compound & symmetry & system & experimental value & functional & remark & result \\
\hline
CsZn4P3 & P4/mmm & - & a = 4.085, c = 10.333 Å (200 K, diffraction) & DFT-r2SCAN & - & unit-cell parameter a 4.059 Å; unit-cell parameter c 10.41 Å \\
Al$_2$Pt$_2$Ba & P4/nmm & (1 0 0) surface plane, 8.9 Å film & - & DFT-HSE06 & doubtful & N(E) within ~0.2 eV of E$_F$ 0.366 states/eV per atom \\
SrGeV$_2$O$_8$ & C2/m & (1 1 0) surface plane, 9.2 Å film & - & SCAN+rVV10 & - & electron affinity (EA) 5.53 eV \\
phosphorus (P) & Amm2 & point defect $\mathrm{V_{P}}^{×}$ (site 1 of 4), 24-atom cell & - & r2SCAN+D3(BJ) & doubtful: the moment doesn't fit the electron count, so bands are partly filled on this k-mesh & M$_{tot}$ per cell 0.552 μ_B; largest on-site spin moment 0.054 μ_B \\
Pt$_{12}$Mg$_3$Ge & P4/mmm & point defect $\mathrm{Cd_{Mg}}$ (site 1 of 2), 1 in 6 & - & SG4 & - & N(E) within ~0.4 eV of E$_F$ 0.703 states/eV per atom \\
InTi$_4$MgN$_2$ & P$\bar{6}$m2 & point defect $\mathrm{P_{N}}$, 1 in 8 & - & DFT-r2SCAN & - & unit-cell parameter a 3.108 Å; unit-cell parameter c 14.33 Å; mean dopant–neighbour distance over the 6 closest atoms 2.291 Å; lattice volume change on a per-atom basis 3.370 % \\
AlGaS$_2$Se & Cm & (0 1 0) surface plane, 11.2 Å film & - & HISS & - & theoretical lowest direct bandgap 3.321 eV \\
TiZr$_2$S$_3$Se$_3$ & R3 & - & - & HSE06+D3 & - & onset energy of strong light absorption (abs. coeff. 10/μm) 1.576 eV; reflectivity at 589 nm 39.84 %; refractive index at 589 nm 4.239; optical extinction coefficient at a wavelength of 589 nm 0.860; refractive index at 193 nm 2.208; optical extinction coefficient at a wavelength of 193 nm 1.516 \\